First-principles data

When Pd2Na (P63/mmc) (-2.4% biaxial strain in the (0001) plane) is calculated with PET-MAD-S 1.6 (machine-learned potential), the V/N is 17.2 Å³/atom.
When YSc3InN5 (R3m) is calculated with PET-OMat-S (machine-learned potential), the V/N is 12.5 Å³/atom.
We ran DFT (PBE) on Co2NiSi6 (I4/mmm) and found that its V/N is 12.9 Å³/atom.
We ran DFT-LDA on Al3GaH12 (R-3m) and found that its V/N is 11.2 Å³/atom.
When C15 CaNi2 (Fd-3m) (+2.4% biaxial strain in the (001) plane) is calculated with DFT (PBE), the V/N is 15.9 Å³/atom.
We ran DFT (PBE) on Sr3Ti2HfO9 (P4/mmm) and found that its V/N is 12.9 Å³/atom.
When MgScAlO4 (R3m) is calculated with DFT (PBEsol), the V/N is 11.3 Å³/atom.
We ran DFT (PBEsol) on Ca4GeN4 (P21/c) (-1.5% equibiaxial strain in (010)) and found that its V/N is 14.8 Å³/atom.
When Al3NP2 (P3m1) is calculated with DFT (PBEsol), the V/N is 16.8 Å³/atom.
When PtCo2NiB4 (Pm) is calculated with MACE-MPA-0 (machine-learned potential), the V/N is 8.7 Å³/atom.
We ran PET-OMat-S (machine-learned potential) on Ti4GaC2Bi (P-6m2) (uniaxially strained by +1.5% along [0001]) and found that its V/N is 15.2 Å³/atom.
We ran GFN1-xTB (tight binding) on AlB4N5 (R3m) and found that its V/N is 6.9 Å³/atom.
We ran PET-OMat-S (machine-learned potential) on Sr3Zr3Co2Ni2 (Cm) and found that its V/N is 23.8 Å³/atom.
When AuAg2In3 (Amm2) is calculated with WC, the V/N is 20.2 Å³/atom.
Experiment gives unstrained LiBeAs (P4/nmm) a volume of 14.57 Å³/atom (diffraction). When LiBeAs (P4/nmm) (+1.5% equibiaxial strain in (110)) is calculated with SevenNet-0 (machine-learned potential), the V/N is 14.7 Å³/atom.
When Pb2GeSe3 (P3m1) (P3m1 ordered phase, 17% dissimilar pairs) is calculated with DFT (PBEsol), the V/N is 26.0 Å³/atom.